Calculated properties

Q: What does r2SCAN+rVV10 give for rhenium(IV) fluoride (space group Cmce, #64)?
A: The net magnetic moment is 0.00 μB/atom.

Task: estimate the r2SCAN meta-GGA result for BaWON₂ (space group Pc, #7).
Answer: formation energy -1.56 eV/atom

Task: estimate the r2SCAN+rVV10 result for CsCrCl₂F (space group I4/mcm, #140).
Answer: volume 23.7 Å³/atom

Q: What does r2SCAN+U give for NaCr(SO₄)₂ (space group C2/m, #12)?
A: The volume is 12.0 Å³/atom.

Task: estimate the r2SCAN+D4 result for (C₅H₆S₄Br)₂(Br₂)(Br₃)₂ (space group P1̄, #2).
Answer: volume 18.4 Å³/atom
In experiments on it, the volume is 18.07 Å³/atom (150 K, diffraction).

Task: estimate the r2SCAN meta-GGA result for W₃Re₄B₃ (space group P6₃mc, #186).
Answer: density 18.00 g/cm³, cohesive energy 7.51 eV/atom and states at Fermi level 0.55 per eV per atom

Task: estimate the r2SCAN+rVV10 result for FrVOF₃ (space group P4bm, #100).
Answer: density 5.84 g/cm³ and energy above competing phases 41 meV/atom

Task: estimate the DFT (PBE) result for KCr₃S₅ (space group P2₁/m, #11).
Answer: formation energy -0.87 eV/atom

Q: What does HSE06 hybrid DFT give for CsNaS (space group P4/nmm, #129)?
A: The volume is 30.4 Å³/atom.
In the lab, it shows a volume of 30.43 Å³/atom (diffraction).

Task: estimate the r2SCAN meta-GGA result for ZrTiAs (space group I4/mmm).
Answer: volume 17.7 Å³/atom

Q: What does r2SCAN+U give for KCuMnF₆ (space group C2/c, #15)?
A: The volume is 15.2 Å³/atom.

Q: What does r2SCAN+rVV10 give for K₂OsF₆ (space group P3̄m1, #164)?
A: The formation energy is -2.54 eV/atom.

Task: estimate the r2SCAN meta-GGA result for Ti5Nb (space group P-62m).
Answer: volume 17.2 Å³/atom

Q: What does r2SCAN meta-GGA give for EuGa₂H₈ (space group C2/m, #12)?
A: The formation energy is -0.17 eV/atom.

Q: What does r2SCAN+rVV10 give for CsPbCo2O6 (space group P312)?
A: The volume is 16.4 Å³/atom.

Task: estimate the HSE06 hybrid DFT result for RuSb2Te (space group P-1).
Answer: calculated least direct gap 0.58 eV
In experiments on RuSb2Te (skutterudite, Im-3), the band gap is 1.2 eV.

Task: estimate the HSE06 hybrid DFT result for zircon-type ScAsO4 (space group I41/amd).
Answer: calculated least direct gap 6.09 eV and density 4.42 g/cm³

Q: What does r2SCAN+rVV10 give for RbLi2Br3 (space group Cmc21)?
A: The volume is 28.3 Å³/atom.

Q: What does r2SCAN+rVV10 give for caesium tetraiodoaluminate (space group I4̄, #82)?
A: The formation energy is -1.18 eV/atom.

Task: estimate the r2SCAN meta-GGA result for ScZr₃Hg₄ (space group R3̄m, #166).
Answer: density 10.86 g/cm³ and cohesive energy 3.13 eV/atom

Task: estimate the r2SCAN meta-GGA result for LuOCl (space group P4/nmm).
Answer: net magnetic moment 0.00 μB/atom

Q: What does r2SCAN meta-GGA give for MnBO₃ (space group C2/c, #15)?
A: The formation energy is -2.32 eV/atom.

Q: What does r2SCAN meta-GGA give for Si4P3H7 (space group R3)?
A: The electronic permittivity by r2SCAN is 4.24.

Q: What does DFT (PBE) give for Ge3B4O8Te4 (space group P1)?
A: The volume is 28.6 Å³/atom.

Q: What does r2SCAN meta-GGA give for KAg₂ZrF₈ (space group P1̄, #2)?
A: The density is 4.40 g/cm³, the cohesive energy is 4.34 eV/atom and the states at Fermi level is 0.08 per eV per atom.

Task: estimate the DFT (PBE) result for GdMgAu₂ (space group P4/mmm, #123).
Answer: calculated band gap 0.00 eV

Q: What does r2SCAN+U give for CoO (space group P63/mmc)?
A: The largest atomic moment is 2.57 μB, the magnetisation is 0.00 T and the lead of parallel spins over the best other order is -81 meV per magnetic atom.
When CoO (rock salt, Fm-3m) is measured, the ordered moment is 3.8 μB (for Co).

Task: estimate the r2SCAN meta-GGA result for Cs₂Ni₃Tl₂In₅ (space group P6/mmm, #191) (non-spin-polarized).
Answer: density 6.29 g/cm³, cohesive energy 2.81 eV/atom and states at Fermi level 0.48 per eV per atom

Task: estimate the r2SCAN meta-GGA result for PtHg₄ (space group Im3̄m, #229).
Answer: net magnetic moment 0.00 μB/atom

Task: estimate the r2SCAN linear response, mean field result for LaAc₃Fe₄O₁₂ (space group Pmc2₁, #26).
Answer: mean-field Néel temperature by linear response 948 K

Task: estimate the r2SCAN meta-GGA result for SrMnCuAs2 (space group I-4m2).
Answer: density 5.74 g/cm³, cohesive energy 3.69 eV/atom and states at Fermi level 0.223 per eV per atom

Q: What does r2SCAN meta-GGA give for lutetium oxide bromide (space group P4/nmm, #129)?
A: The density is 7.33 g/cm³, the energy above competing phases is 20 meV/atom and the cohesive energy is 5.94 eV/atom.